DFT results

At the GGA-PBEsol level, Ti2Pb2P3F3 (space group Pmmm) (-4.5% biaxial strain in (001), no Poisson relaxation) shows an average nearest-neighbor distance ⟨dNN⟩ of 2.270 Å, a minimum first-shell coordination distance d_min of Pb of 2.817 Å and a distance from Pb to its farthest first-shell neighbor of 3.017 Å.
At the GGA-PBEsol level, Ru2AsS (space group Pmm2) shows a DOS within ~0.2 eV of EF of 0.550 states/eV per atom and an average Fermi velocity of 3.481 10⁵ m/s.
According to GGA-PBEsol, Ni2CoMn (space group Pmmm) (uniaxial strain ∥ [100]: -1.6%) has a unit-cell edge length a of 2.422 Å, a lattice parameter b of 3.536 Å, a length of lattice vector c of 4.934 Å, a mass density of 9.087 g/cm3, an average nearest-neighbor distance ⟨dNN⟩ of 2.418 Å and a minimum first-shell coordination distance d_min of Ni of 2.415 Å.
According to PW91, SnZrPb2O6 (space group P4/mmm) has an average electron effective mass of 0.29 m_e.
At the GGA-PBEsol level, ZnCdTe2 (space group R3m) shows a harmonic mean of the directional hole effective masses of 0.170 m_e.
At the LDA level, GaInS2 (space group P63mc) shows a harmonic mean of the directional hole effective masses of 0.255 m_e.
According to GGA-PBEsol, Ga2CdS4 (space group Fd-3m) (remark: doubtful) has an average nearest-neighbor distance ⟨dNN⟩ of 2.469 Å.
According to WC, alpha-Ti (space group P63/mmc) has a V/N of 16.7 Å³/atom. In the lab, it shows a volume of 17.66 Å³/atom (diffraction).
According to vdW-DF-C09, MgGeN2 (space group P3m1) (remark: without LO-TO splitting) has an ω_max(Γ) of 786 cm⁻¹.
At the GGA-PBEsol level, InTl2GaSe4 (space group P2/m) (+0.5% biaxial strain in the (001) plane) shows a distance from In to its farthest first-shell neighbor of 2.764 Å and a (001) out-of-plane strain of -0.375 %.
At the GGA-PBEsol level, TiZrCr2N4 (space group Pmm2) (uniaxial strain ∥ [010]: +0.5%) shows a distance from N to its farthest first-shell neighbor of 2.206 Å and an avg. transverse strain εT of -0.083 %.
According to GGA-PBEsol, Hf2YKS6 (space group Amm2) has a formation energy from the elements of -1.54 eV per atom.
At the LDA level, Mg2SnSiN4 (space group I-42m) shows a total-energy difference E − E(ordered I-4) of 35.48 meV/atom.
At the r²SCANh level, TiSrO3 (space group R3m) (biaxially strained by +0.75% in the (11-20) plane) shows a calculated VBM–CBM gap of 3.35 eV. When unstrained TiSrO3 (perovskite) is measured, the band gap is 3.2 eV (approximate value).
According to GGA-PBE, Hf2SrSnO6 (space group Amm2) has a lowest optical phonon frequency at Γ (imaginary shown as negative) of -91.32 cm⁻¹.
According to GGA-PBE, TiHfSr2O6 (space group I4/m) (biaxially strained by +1.2% in the (001) plane) (remark: doubtful) has an average electron effective mass of 0.78 m_e.